Q: What does DFT (PBEsol) give for an ultrathin sheet of GeSb₂Te₄ (uniaxial ΔL/L0 = -1% along the in-plane direction orthogonal to a shortest lattice vector) (remark: doubtful)?
A: The electron affinity χ is 4.1 eV.

Q: What does DFT (PBEsol) give for monoclinic YSc₂AlN₄ (space group Cm)?
A: The calculated density is 4.816 g/cm^3, the average nearest-neighbor distance ⟨dNN⟩ is 2.189 Å, the lattice constant a is 20.69 Å, the lattice constant b is 3.173 Å, the lattice parameter c is 5.526 Å and the conventional-cell β is 95.30 °.

Q: What does DFT (PBE) give for cubic Li₅Ta₄O₈ (space group F4̄3m) (remark: doubtful: the cells may differ in a second way, such as a distortion that only some of them made, so their differences needn't come from the stated change)?
A: The average nearest-neighbor distance ⟨dNN⟩ is 1.972 Å, the lattice constant a is 8.658 Å and the average Ta-site bond length (6 nearest neighbors) is 2.202 Å.

Q: What does PBE+U give for orthorhombic Cu₂ZnCrO₄ (space group C222₁)?
A: The E_form is -1.3 eV per atom.

Q: What does DFT (r2SCAN) give for rhombohedral CaCN₂ (space group R3̄m) (+1% equibiaxial strain in (0001))?
A: The CBM effective mass is 0.60 m_e.

Task: estimate the DFT (PBEsol) result for trigonal Al₂BP₃ (space group P3m1).
Answer: E_form -0.3 eV per atom

Q: What does DFT (r2SCAN) give for trigonal GaAl₂PAs₂ (space group P3m1) (-1.5% [0001] uniaxial strain)?
A: The CBM effective mass is 0.34 m_e.

Q: What does DFT (PBEsol) give for monoclinic SnSiSe₄ (space group C2)?
A: The orientationally averaged effective hole mass (harmonic average) is 0.942 m_e.

Q: What does DFT (r2SCAN) give for Sr3HfSn2O9 (space group P4/mmm) (on the lattice of Sr3HfTi2O9)?
A: The average nearest-neighbor distance ⟨dNN⟩ is 2.151 Å and the average Sn-site bond length (6 nearest neighbors) is 1.989 Å.

As measured, unstrained CdZnSe2 (alloy, F-43m) has a band gap of 2.1 eV (experimental value quoted from Adachi's 2009 compilation).
Q: What does GLLB-SC give for rhombohedral CdZnSe₂ (space group R3m) (+3% equibiaxial strain in (0001))?
A: The computed band gap Eg is 1.5 eV.

In the lab, unstrained K2PdCl4 (H1_5 type, P4/mmm) shows a = 7.05, c = 4.11 Å. In the lab, unstrained K2PdCl4 (P4/mmm) shows a density of 2.67 g/cm³ (flotation).
Task: estimate the DFT (r2SCAN) result for tetragonal K₂PdCl₄ (space group P4/mmm) (+2.4% equibiaxial strain in (100)).
Answer: lattice parameter c 4.175 Å, calculated density 2.566 g/cm^3, average nearest-neighbor distance ⟨dNN⟩ 2.592 Å, shortest K–neighbor distance in the first coordination shell 3.254 Å, longest K–X distance (X = first-shell neighbor) 3.296 Å and out-of-plane strain normal to (100) -0.895 %

Q: What does PET-OMat-S (machine-learned potential) give for an ultrathin sheet of PbO (+1% uniaxial strain along the shortest lattice vector)?
A: The strain energy Es is 0.181 meV per atom and the uniaxial stress (tension positive) is 0.125 N/m.

Task: estimate the DFT (PBE) result for CsPbCl₂Br perovskite (space group P4/mmm) (-3% [100] uniaxial strain).
Answer: CBM effective mass 0.22 m_e

Q: What does DFT (PBE) give for cubic Ho₃Ni₆Al₂ (space group Im3̄m) (remark: 4f levels left out)?
A: The computed gap between occupied and unoccupied bands at the sampled k-points (may overestimate the band gap, reported as 0 below 0.1 eV) is 0.00 eV.

In the lab, unstrained Lu2S3 (corundum, R-3c) shows a density of 6.26 g/cm³. In the lab, unstrained Lu2S3 (ε, Al2O3 structure, R-3c) shows a = 6.722, c = 18.16 Å.
Task: estimate the DFT (PBEsol) result for corundum-type Lu₂S₃ (-2% [112̄0] uniaxial strain).
Answer: lattice constant a 6.679 Å, lattice parameter c 18.12 Å, calculated density 6.443 g/cm^3, average nearest-neighbor distance ⟨dNN⟩ 2.617 Å, shortest Lu–neighbor distance in the first coordination shell 2.615 Å and longest Lu–X distance (X = first-shell neighbor) 2.706 Å

Task: estimate the DFT (PBE) result for trigonal Zn₂SeTe (space group P3m1) (+2% [0001] uniaxial strain).
Answer: strain energy Es 2.573 meV per atom and longitudinal stress in uniaxial tension (+) or compression (−) 1.675 GPa

Measurements on AlN (F-43m) find a highest zone-centre phonon of 646 cm⁻¹ (film, infrared spectroscopic ellipsometry).
Q: What does DFT (PBEsol) give for 2H-AlN (-2% [0001] uniaxial strain) (remark: without LO-TO splitting)?
A: The top zone-centre optical mode is 722 cm⁻¹.

Task: estimate the MACE-MPA-0 (machine-learned potential) result for HgIn2As2Br2 (space group C2) (remark: doubtful: it relaxed to a cell whose proportions differ from the given one's by over 8%).
Answer: wavenumber of the lowest-lying optical phonon at the Brillouin zone centre (negative if imaginary) 36.35 cm⁻¹

Task: estimate the MACE-MPA-0 (machine-learned potential) result for Mg2Hg2Se3Te (space group Pm).
Answer: bulk modulus K 40 GPa

Q: What does DFT (PBEsol) give for monoclinic Na₅InSe₂S₂ (space group P2₁) (+1% strain along the [001] axis, no transverse cell relaxation)?
A: The CBM effective mass is 0.23 m_e.

Q: What does DFT (PBEsol) give for rhombohedral MgZnGe₂O₆ (space group R3)?
A: The CBM effective mass is 0.28 m_e.

Q: What does HSE06@PBE give for an ultrathin sheet of SnZrF₆ (in-plane strain: +1%, biaxial)?
A: The ionization energy is 7.8 eV.

Q: What does vdW-DF give for TiNbO4 (space group I-4m2) (+2.4% biaxial strain in the (001) plane)?
A: The electronic density of states near the Fermi level (within about 0.2 eV) is 0.713 states/eV per atom, the strain energy Es is 15.68 meV per atom and the mean in-plane stress (negative in compression) is 6.004 GPa.

Task: estimate the PBE+U result for triclinic Fe₄SiO₈ (space group P1̄).
Answer: lattice constant a 2.996 Å, lattice constant b 6.529 Å and lattice parameter c 7.888 Å

Task: estimate the DFT (PBE) result for monoclinic NbO₂ (space group C2/m) (+2.25% equibiaxial strain in (001), other strain components zero) (remark: doubtful: the average over energy may be far from the value at the Fermi level itself, and can even change the other way).
Answer: electronic density of states near the Fermi level (within about 0.4 eV) 0.318 states/eV per atom

Task: estimate the rigid-ion Morse (force field) result for rhombohedral Si₃GeO₈ (space group R3̄) (-1.5% equibiaxial strain in (0001)).
Answer: volume 8 Å3/atom

Q: What does DFT (r2SCAN) give for monoclinic Ta₂Nb₂AsP₃ (space group C2) (-1% [100] uniaxial strain)?
A: The longest P–X distance (X = first-shell neighbor) is 2.571 Å and the average strain perpendicular to the loading direction is 0.237 %.

Q: What does DFT-LDA give for Cr2In (space group I4/mmm)?
A: The volume is 14 Å3/atom.

Task: estimate the PET-OMat-S (machine-learned potential) result for trigonal Hf₅NbCN₅ (space group P3m1) (at p = 4 GPa).
Answer: volume 12 Å3/atom

Task: estimate the DFT (PBE) result for rhombohedral ZrSi₃C₂Ge₂ (space group R3m).
Answer: electronic density of states near the Fermi level (within about 0.2 eV) 0.372 states/eV per atom

Q: What does rigid-ion Morse (force field) give for tetragonal CaZnO₂ (space group P4̄m2) (remark: doubtful: it relaxed to a cell whose proportions differ from the given one's by over 8%)?
A: The wavenumber of the lowest-lying optical phonon at the Brillouin zone centre (negative if imaginary) is 164.9 cm⁻¹.

Q: What does DFT (r2SCAN) give for tetragonal LaTiGe (space group P4/nmm)?
A: The electronic density of states near the Fermi level (within about 0.2 eV) is 0.824 states/eV per atom, the degree of spin polarisation around EF is -22.64 % and the maximum spin magnetic moment on a single atom is 0.797 Bohr magnetons.